DFT results

* rhombohedral SrEr₂Te₄ (No. 166), carriers: electrons: HSE06 with spin-orbit coupling where it matters, over all directions (remark: without spin-orbit coupling) electron effective mass m* 0.44 m₀
* trigonal Ni₁₁O₁₀ (No. 164): r2SCAN meta-GGA cell volume per atom 9.2 Å3/atom
* rhombohedral Ta₈Ni₃₂Zn₈C (No. 160), no spin: r2SCAN meta-GGA cell volume per atom 11.9 Å3/atom
* trigonal SrMg₂N₂ (No. 164): r2SCAN+rVV10 ΔHf -0.94 eV atom⁻¹
* Li2Ca2Sn2Te5 (P-3m1): r2SCAN meta-GGA shear elastic modulus 24 GPa, Young's modulus (Y) 60 GPa
* perovskite LaScO₃: HSE06 hybrid DFT calculated direct band gap 5.85 eV [expt.: band gap = 6.0 eV (onset of optical conductivity)]
* tetragonal LaPd₂Sb₂ (1 0 3) (No. 129): r2SCAN meta-GGA γ_surf 0.83 J/m2
* cubic Lu₃Zr₁₃C₁₄ (No. 221): r2SCAN meta-GGA shear elastic modulus 138 GPa, Young's modulus (Y) 334 GPa
* NaAcSe2 (R-3m): PBE0 magnetic moment 0.00 μB/atom
* Tl3Mo4O12 (R-3): r2SCAN+U magnetic moment 0.00 μB/atom
* Li3CuGa4S8 (P-4): r2SCAN meta-GGA ΔHf -1.07 eV atom⁻¹
* orthorhombic TiNbFe₂CoSi (No. 36): r2SCAN meta-GGA ρ_calc 7.21 g/cm3, energy above the lowest-energy combination of other phases 76 meV/atom, cohesive energy (E_coh) 5.38 eV atom⁻¹, electronic DOS g(EF) 0.80 per eV per atom
* tetragonal Hf₁₂Re₅Os₄Ag₅ (No. 123): r2SCAN meta-GGA cell volume per atom 17.7 Å3/atom
* triclinic PbLa₃Mo₆O₂₄ (No. 1): r2SCANh calculated direct band gap 2.22 eV, calculated band gap with SOC 2.20 eV, ρ_calc 5.15 g/cm3
* hexagonal Sc₂Ga₄O₉ (No. 193): HSE06 hybrid DFT calculated E_gap 4.53 eV
* tetragonal Nb₅Re₂Os (1 1 0) (No. 139): r2SCAN meta-GGA γ_surf 2.89 J/m2